* AlBAs2 (space group R3m), -1% uniaxial strain along [1-100]: PBEsol on HSE06 bands+SOC (remark: doubtful) electron mobility at 300 K (along the stress) 408.9 cm²/(V s), hole mobility at 300 K (mean over directions) 637.3 cm²/(V s), hole mobility at 300 K (along the stress) 1109 cm²/(V s), hole mobility at 300 K (across the stress, on average) 401.7 cm²/(V s)
* fergusonite LaNbO4, uniaxial [001] strain of -1.6%: GGA-PBEsol volume 13.5 Å³ per atom [measured: unstrained LaNbO4 (C2/c): volume = 13.95 Å³/atom (diffraction)]
* CuAg (space group P6/mmm): HSE06 density of states within about 0.2 eV of the Fermi level 0.266 states/eV per atom
* V2SnPtS8 (space group P3m1): rVV10 volume 19.9 Å³ per atom